First-principles data

Cs4IrPtF12 [P-3m1] by SevenNet-l3i5 (machine-learned potential) → bulk modulus 15 GPa
Ge₂ZrTiO₆ [P4mm] by DFT-PBE → mean electron mass 0.43 m_e
NaSb [P4/mmm], on the lattice of NaBi by SevenNet-l3i5 (machine-learned potential) (remark: without LO-TO splitting) → top optical phonon 109 cm-1
SrPbTi2O6 [Amm2] by SCAN (remark: doubtful: it includes the strain energy of another functional's geometry) → energy of formation -3.06 eV/atom
InGaSbAs3 [P3m1] by DFT-PBE → density of states within about 0.2 eV of the Fermi level 0.175 states/eV per atom
BiSbO₄ [P4̄m2] by DFT-PBE → density 8.220 g/cm³, mean distance to the nearest neighbour 2.182 Å, lattice constant a 3.689 Å, lattice constant c 5.859 Å, mean distance from the Sb site to its 4 nearest neighbours 2.080 Å
Sn2S2SeTe [P3m1], P3m1 order with 20% unlike pairs by PBE+D3(BJ) → volume 25.2 Å³/atom
Si₂GeO₆ [C2], biaxially strained by +3.6% in the (001) plane by DFT-PBE → mean electron mass 0.54 m_e
PbBaZr₂O₆ [P4/mmm], uniaxially strained by +2% along [100] by DFT-r2SCAN → lattice constant c 8.330 Å, density 6.983 g/cm³, mean distance to the nearest neighbour 2.261 Å, shortest distance from Zr to its first shell of neighbours 2.061 Å, longest distance from Zr to its first shell of neighbours 2.134 Å, mean transverse strain -0.429 %
IrAgCu₂ [P2/m] by PET-OMat-S (machine-learned potential) → volume 14.1 Å³/atom
HfN [P6₃mc] by RPBE → energy of formation -1.33 eV/atom; vs experiment: HfN (B1, Fm-3m): formation enthalpy = -88.2 kcal/mol, or -1.91 eV/atom (298 K)
GaBP₂ [P3m1], biaxially strained by -1% in the (0001) plane by SevenNet-0 (machine-learned potential) → volume 15.4 Å³/atom
tetragonal rutile SnO₂, biaxially strained by +1.2% in the (001) plane by DFT-PBE → theoretical smallest direct gap 0.875 eV; vs experiment: SnO2 (P42/mnm): band gap = 3.6 eV (n-type)
HfVSe₄ [P2/m], biaxially strained by -0.75% in the (100) plane by PBE+D3(BJ) → largest spin moment on one atom 1.211 μB, energy relative to the unstrained cell 1.065 meV/atom, mean in-plane stress, positive in tension -0.978 GPa
BaB₂S₄ [Cc], biaxially strained by +2.4% in the (100) plane by PBEsol+D3 → volume 20.6 Å³/atom; vs experiment: unstrained BaB2S4 (Cc): volume = 20.99 Å³/atom (diffraction)
HfTiNb2N4 [P2/m] by SevenNet-0 (machine-learned potential) → energy of formation -1.39 eV/atom
GdPt2AgZn2 [Imm2], +2.4% biaxial strain in the (001) plane, other dimensions held by PET-OMat-S (machine-learned potential) → energy relative to the unstrained cell 14.58 meV/atom, mean in-plane stress, positive in tension 5.048 GPa
Sr₃HfTi₂O₉ [P4/mmm] by DFT-r2SCAN → mean electron mass 0.67 m_e
BaPdO₂ [P4/mmm] by MACE-MPA-0 (machine-learned potential) → bulk modulus 84 GPa
TiGa₃ [Pm3̄m] by DFT-PBEsol → volume 15.2 Å³/atom; vs experiment: TiGa3 (I4/mmm): volume = 15.67 Å³/atom (diffraction)
AlSb [P4/mmm] by MACE-MPA-0 (machine-learned potential) → volume 25.8 Å³/atom; vs experiment: AlSb (F-43m): volume = 28.86 Å³/atom (diffraction)
hexagonal WC [P-6m2], -1.5% biaxial strain in the (0001) plane by DFT-PBEsol → lattice constant a 2.858 Å, lattice constant c 2.847 Å, density 16.15 g/cm³, mean distance to the nearest neighbour 2.179 Å, shortest distance from W to its first shell of neighbours 2.179 Å, longest distance from W to its first shell of neighbours 2.179 Å; vs experiment: unstrained WC (hP2, P-6m2): a = 2.91 Å; unstrained WC (hexagonal, P-6m2): density = 15.72 g/cm³
BaSrNb2O6 [P4/mmm] by SevenNet-l3i5 (machine-learned potential) (remark: without LO-TO splitting) → top optical phonon 554 cm-1
LaScO₃ [C2/m], at 12 gigapascals by DFT-PBE → volume 13.2 Å³/atom; vs experiment: LaScO3 (Pnma) at ambient pressure: volume = 13.31 Å³/atom (diffraction)